Computed values

1. ReO3-type tungsten trioxide: r2SCAN ΔE_f -2.25 eV per atom; vs expt.: formation enthalpy = -843 kJ/mol (ReO3 type)
2. Cr3Ga (R-3m, rhombohedral): r2SCAN+rVV10 ΔE_f -0.06 eV per atom; vs expt.: Cr3Ga (Pm-3n): formation enthalpy = -47.2 kJ/mol (powder, 298 K, direct synthesis calorimetry)
3. ZnBe2O3 (Cmc21, orthorhombic): r2SCANh ΔE_f -2.54 eV per atom
4. YbNiBiF (P4/nmm): r2SCAN ΔE_f -1.63 eV per atom
5. NbW9 (P4/mmm): r2SCAN ΔE_f -0.02 eV per atom
6. antiperovskite La3AlC: r2SCAN ΔE_f -0.28 eV per atom
7. MnZrV2O8 (P2): r2SCAN+U ΔE_f -2.66 eV per atom
8. LiLa2RuO6 (P21/c, monoclinic): r2SCAN ΔE_f -2.73 eV per atom
9. GeB2O3F2 (C2/m): r2SCAN+D4 ΔE_f -2.37 eV per atom
10. AgNi2F6 (P21/c, monoclinic): r2SCAN+U ΔE_f -1.95 eV per atom
11. CuFe(BO3)2 (R-3, rhombohedral): r2SCAN+U ΔE_f -1.91 eV per atom
12. iron(III) tantalate (C2/m, monoclinic): r2SCAN ΔE_f -2.47 eV per atom
13. Dy2O2Te (P-3m1): PBE ΔE_f -2.88 eV per atom
14. CsMnCrSe2 (P42/mmc): r2SCAN ΔE_f -1.02 eV per atom
15. Ti2CN (P4/mmm, tetragonal), spin-paired calculation: r2SCAN ΔE_f -1.50 eV per atom
16. Ta5S2 (I4/mmm): r2SCAN+rVV10 ΔE_f -0.61 eV per atom
17. Cs3YSb2 (Ibam, orthorhombic): r2SCAN ΔE_f -0.84 eV per atom
18. TiMnRuIr (F-43m, cubic): r2SCAN+rVV10 ΔE_f -0.62 eV per atom
19. RbCuHgTe2 (I-4m2): HSEsol ΔE_f -0.51 eV per atom
20. CsLi4CrTe4 (Imma, orthorhombic): r2SCAN ΔE_f -0.96 eV per atom
21. K2NiF4-type Sr2ZrO4: r2SCAN+rVV10 ΔE_f -3.44 eV per atom
22. La7Pt3 (P63mc, hexagonal): r2SCAN ΔE_f -0.84 eV per atom
23. LiCuFe2Te4 (I-42m): r2SCAN ΔE_f -0.28 eV per atom
24. NiV2Br6 (P2/m, monoclinic): r2SCAN+rVV10 ΔE_f -1.05 eV per atom
25. C2H7As (P-1, triclinic): r2SCAN+D4 ΔE_f -0.10 eV per atom
26. Gd2Ru3Ge5 (Ibam, orthorhombic): r2SCAN ΔE_f -0.66 eV per atom
27. Ta6OsSi2 (I4/mcm, tetragonal): PBE ΔE_f -0.44 eV per atom
28. Sc2Mn3Rh (R-3m): r2SCAN ΔE_f -0.40 eV per atom
29. Cs2S2O7 (C2): r2SCAN ΔE_f -1.80 eV per atom
30. ZnVF4 (I41md, tetragonal): r2SCAN ΔE_f -2.81 eV per atom
31. CaBr2 (P-3m1): r2SCAN+rVV10 ΔE_f -2.30 eV per atom; vs expt.: CaBr2 (Pnnm): formation enthalpy = -161.3 kcal/mol
32. CuSiB6S2 (P-1, triclinic): r2SCAN+rVV10 ΔE_f -0.18 eV per atom